Simulation summary

Crystal  Symmetry  Case  Theory  Remark  Result  experimental value
CaCoNiSi2  I-4m2  on the lattice of CaCoNiGe2  GGA-PBEsol  -  net magnetic moment μ 0.11 Bohr magnetons per atom  -
RuIr  No. 164  -  GGA-PBEsol  -  mean atomic volume 13.7 Å3/atom  -
NiZn2Ga  P63/mmc  -  r²SCAN  -  mean atomic volume 13.7 Å3/atom  -
Hf3Co4Ga  No. 123  -  PBEsol+SOC  -  electronic density of states near the Fermi level (within about 0.2 eV) 0.832 states/eV per atom; maximum site-projected spin moment 0.421 μB; largest absolute orbital contribution to an atom's magnetic moment 0.028 μB  -
CaB2Te4  No. 87  -  PET-OMAD-S (machine-learned potential)  -  lowest optical-branch frequency at the BZ center (negative for an imaginary mode) -87.11 1/cm  -
MgPd5Ga2  I4/mmm  -  r²SCAN  -  density ρ 9.731 g/cm3; mean nearest-neighbour distance 2.635 Å; lattice parameter a 4.099 Å; unit-cell parameter c 14.13 Å; mean distance d_avg of the 12 nearest atoms from the Ga site 2.692 Å  -
L10 NiFe  -  under uniaxial strain of +2.25% in the [110] direction  MEAM (force field)  -  mean atomic volume 11.6 Å3/atom  unstrained NiFe (P4/mmm): volume = 11.49 Å³/atom (diffraction)
L10 CoPt  -  under uniaxial strain of +0.5% in the [001] direction  r²SCAN  -  electronic density of states near the Fermi level (within about 0.2 eV) 0.747 states/eV per atom; Fermi-surface average of vF 4.562 10⁵ m/s; spin polarisation near the Fermi level -59.89 %; maximum site-projected spin moment 2.164 μB; ΔE vs. the undeformed cell 0.244 meV/atom; stress along the uniaxial loading direction (positive for tension) 1.224 GPa  CoPt (P4/mmm): ordered moment = 1.7 μB (for Co, on a powder)
MoNi5Al4  No. 123  +1.5% biaxial strain parallel to (001), zero out-of-plane strain  r²SCAN  -  mean nearest-neighbour distance 2.502 Å; shortest Ni–X distance (X in the first shell) 2.475 Å; longest Ni bond length in the first coordination shell 2.978 Å  -
SO3  P21/c  -  r2SCAN+D3(BJ)  -  median optical transition energy 11.61 eV  -
TiSnPtS6  No. 146  +2% (0001) biaxial strain  DFT-LDA  doubtful: it relaxed to a cell whose proportions differ from the given one's by over 8%  ΔE vs. the undeformed cell 6.956 meV/atom; average in-plane stress (tensile positive) 2.413 GPa  -
EuCo4Sb3  P4/mmm  -  HSE  -  calculated band gap 0.00 eV  -